Simulation summary

| formula | space group | system | method | remark | result | experiment |
|---|---|---|---|---|---|---|
| MgGaAlO4 | C2/m | neutral Al vacancy, 42-atom cell | DFT-r2SCAN | - | average outward displacement of the defect's nearest neighbors 0.152 Å; largest atomic shift in the host crystal 0.287 Å | - |
| TiNbC (11-20) surface | R3m | 7.7 Å slab | WC | - | work function Φ 3.32 eV | - |
| TeO3 | P6322 | neutral Te vacancy, 48-atom cell, O-rich | DFT-r2SCAN | doubtful | defect formation enthalpy ΔHf 8.52 eV | - |
| B3NPAs | Cm | neutral B-on-As antisite, 24-atom simulation cell, with respect to the elemental phases | DFT-r2SCAN | - | defect formation enthalpy ΔHf 0.42 eV | - |
| Sr2FeReO6 | I4/m | - | DFT-r2SCAN | doubtful | length of lattice vector a 5.549 Å; unit-cell edge length c 7.929 Å; mass density 6.982 g/cm3; avg. NN distance rNN 2.083 Å; minimum nearest-neighbour distance 1.935 Å | a = 5.56, c = 7.87 Å (double perovskite) |
| Y5SnSe4 | I4/m | - | DFT (LDA) | - | average DOS within approximately ±0.2 eV of the Fermi level 0.434 states/eV per atom | - |
| Pa3P4 | I-43d | Se-on-P substitution, substituted fraction x = 1/16 | DFT-r2SCAN | - | length of lattice vector a 8.310 Å; average distance from the dopant site to its 9 nearest neighbors 3.004 Å; atomic volume change ΔΩ/Ω0 0.652 % | - |
| VNi3 (10-10) surface | P63/mmc | 8.5 Å slab | DFT (LDA) | doubtful: it includes the strain energy of another functional's geometry | specific surface energy 2.79 J/m² | - |
| tetragonal YNbO4 | I41/a | (001) surface, 10.9 Å film | DFT-r2SCAN | - | calculated Eg (direct) 4.312 eV | YNbO4 (C2/c): optical gap = 4.4 eV (at an unstated temperature, from Tauc plots of transmittance, on a single crystal) |
| Ti2CuAl (001) surface | P21/m | 22.5 Å slab | PET-OMat-S (machine-learned potential) | - | specific surface energy 2.09 J/m² | - |
| MnCo2Sn | Fm-3m | Bi substituting for Sn, 1 in 8 | DFT-PBEsol | - | average DOS within approximately ±0.4 eV of the Fermi level 0.427 states/eV per atom; degree of spin polarisation around EF 46.50 %; largest atomic spin magnetic moment 3.205 μ_B | - |
| RuIr7 | Fm-3m | neutral Ru-on-Ir antisite (next to 12 Ir), 32-atom host supercell, Ir-rich regime | OFR2 | doubtful: it includes the strain energy of another functional's geometry | defect formation enthalpy ΔHf -0.08 eV | - |